DFT results

Crystal, Space group, System, Functional, Remark, Result, experiment
monoclinic Sn₂GeSi, C2/m, "(110) surface, 6.1 Å film with H-terminated surfaces", GGA-PBE, -, VBM depth below vacuum 5.1 eV, -
m-ZrO₂, -, -, SevenNet-0 (machine-learned potential), -, volume 12 Å³ per atom, "volume 11.73 Å³/atom (298 K, diffraction)"
orthorhombic Na₃BaSr₂P₃, Amm2, -, r2SCAN+SOC, -, formation energy per atom -1.0 eV/atom, -
rhombohedral GeSb₂S₄, R3m, "neutral O interstitial (Oᵢ), simulation box of 28 atoms", PBE0, -, computed width of the largest electronic gap close to EF 1.437 eV; computed HOMO-LUMO energy gap ΔEHL 1.437 eV, -
β-Si3N4, P63/m, "O substituting for N (site 1 of 2), 1 in 24", PBE+D4, doubtful: it includes the strain energy of another functional's geometry, substitution energy E_sub 1.3 eV, -
orthorhombic CrSBr, Pmmn, "freestanding sheet, layer count 2", DFT-LDA, -, electron affinity χ 5.5 eV, -
monoclinic Tl₃AsSe₂S, Cm, "neutral S on the Se site (SSe), 28-atom simulation cell, with respect to the elemental phases", GGA-PBE, -, energy of formation 0.0 eV, -
trigonal Sn₃Hf₃S₆Te₅Se, P31m, -, PBE+D3(BJ), -, formation energy per atom -0.8 eV/atom, -
hexagonal Mg₃Au, P6₃/mmc, -, GGA-PBE, -, volume 20 Å³ per atom, volume 19.72 Å³/atom (diffraction)
BN, F-43m, "(110) surface, 12.8 Å film", DFT-LDA, doubtful: it includes the strain energy of another functional's geometry, γ_surf 3.4 J/m², -
monoclinic BeCd₄Se₂Te₃, Cm, -, DFT-LDA, -, hole effective mass (harmonic mean over directions) 0.161 m_e, -
hexagonal HfN, P6₃/mmc, -, GGA-PBE, -, formation energy per atom -1.7 eV/atom, "HfN (cubic, Fm-3m): formation enthalpy -88.24 kcal/mol, or -1.913 eV/atom"
ScGaAl2P4, P4/mmm, "neutral Ga-on-Sc antisite, under +3% of biaxial strain in the (001) plane, 32-atom cell, from the pure elements", r²SCAN, -, energy of formation 3.4 eV, -
triclinic SnSi₂Ge₃, P1, "neutral Si on the Ge site (SiGe) (site 1 of 6), 24-atom simulation cell, with respect to the elemental phases", GGA-PBE, doubtful, energy of formation 0.1 eV, -
cubic Sr₄Te₃S, Pm3̄m, "Ba-for-Sr substitution (BaSr) (next to 6 Te), sublattice concentration 1/16", HSEsol, -, computed width of the largest electronic gap close to EF 2.557 eV; computed HOMO-LUMO energy gap ΔEHL 2.557 eV, -
y-Y₂Si₂O₇, -, "Ba-for-Y substitution (BaY), sublattice concentration 1/8", r²SCAN, -, net spin magnetisation per cell 1 μB; highest spin magnetic moment among all atomic sites 0.341 μB, -